## Heusler ScNi$_{2}$Sn (space group #225)
DFT-PBEsol results
D(E) averaged from about 0.2 eV below to about 0.2 eV above E$_{F}$: 0.635 states/eV per atom
Fermi velocity averaged over the Fermi surface: 3.766 10⁵ m/s
Drude ħω_p (rms average over x, y and z): 3.937 eV
direction-averaged ρλ: 12.60 10⁻¹⁶ Ω m²

## NbReSe$_{2}$Te$_{2}$ (space group #156)
optB88-vdW+SOC results
D(E) averaged from about 0.2 eV below to about 0.2 eV above E$_{F}$: 0.846 states/eV per atom
largest single-site spin moment (m$_{max}$): 0.003 μ_B

## LaYPdZn (space group #38)
r2SCAN+SOC results
D(E) averaged from about 0.2 eV below to about 0.2 eV above E$_{F}$: 0.949 states/eV per atom
Fermi velocity averaged over the Fermi surface: 2.928 10⁵ m/s

## MgSn$_{2}$ (space group #155), keeping the MgIn$_{2}$ lattice
vdW-DF-cx results
remark: doubtful
D(E) averaged from about 0.2 eV below to about 0.2 eV above E$_{F}$: 0.473 states/eV per atom

## Hf$_{2}$TiMnAl$_{3}$ (space group #183), uniaxial ε_[11$\bar{2}$0] = +2%, ε$_{⊥}$ = 0
r2SCAN+rVV10 results
remark: doubtful
D(E) averaged from about 0.2 eV below to about 0.2 eV above E$_{F}$: 0.460 states/eV per atom
spin polarization P close to the Fermi level: 37.44 %
largest single-site spin moment (m$_{max}$): 3.435 μ_B
energy difference ΔE with respect to the unstrained lattice: 4.030 meV/atom
uniaxial stress σ (positive in tension): 3.743 GPa

## MnAl (space group Pm-3m)
v2-sregTM results
D(E) averaged from about 0.2 eV below to about 0.2 eV above E$_{F}$: 0.795 states/eV per atom
Fermi velocity averaged over the Fermi surface: 3.710 10⁵ m/s
spin polarization P close to the Fermi level: -5.86 %
largest single-site spin moment (m$_{max}$): 2.752 μ_B
experiment: MnAl (τ, P4/mmm): ordered moment = 1.94 μB (for Mn)

## inverse Heusler Mn2RuSn (space group F-43m), -1.5% biaxial strain in the (111) plane
BEEF-vdW results
D(E) averaged from about 0.2 eV below to about 0.2 eV above E$_{F}$: 1.027 states/eV per atom
Fermi velocity averaged over the Fermi surface: 1.999 10⁵ m/s
spin polarization P close to the Fermi level: -51.88 %
largest single-site spin moment (m$_{max}$): 3.423 μ_B

## Fe$_{3}$Ga (space group #71)
TM results
D(E) averaged from about 0.2 eV below to about 0.2 eV above E$_{F}$: 0.554 states/eV per atom
Fermi velocity averaged over the Fermi surface: 3.888 10⁵ m/s
spin polarization P close to the Fermi level: -21.26 %
largest single-site spin moment (m$_{max}$): 2.423 μ_B
experiment: Fe3Ga (Fm-3m): ordered moment = 2.5 μB (for Fe)

## Mo3Rh2Pt (space group P4/mmm)
DFT (LDA) results
D(E) averaged from about 0.2 eV below to about 0.2 eV above E$_{F}$: 0.636 states/eV per atom

## Y$_{2}$Cu$_{2}$Sn (space group #65)
hybrid DFT (HSE06) results
D(E) averaged from about 0.2 eV below to about 0.2 eV above E$_{F}$: 0.558 states/eV per atom

## ordered Hf$_{0.5}$Zr$_{1.5}$Pd (space group #99)
DFT (r2SCAN) results
D(E) averaged from about 0.2 eV below to about 0.2 eV above E$_{F}$: 0.644 states/eV per atom
Drude ħω_p (rms average over x, y and z): 4.452 eV
ħω_p,ab: 4.657 eV
ħω_p,c: 4.010 eV
direction-averaged ρλ: 12.93 10⁻¹⁶ Ω m²
basal-plane ρλ: 12.05 10⁻¹⁶ Ω m²

## SrLaPt$_{2}$Zn$_{2}$ (space group #164)
hybrid DFT (HSE06) results
remark: doubtful
D(E) averaged from about 0.2 eV below to about 0.2 eV above E$_{F}$: 0.575 states/eV per atom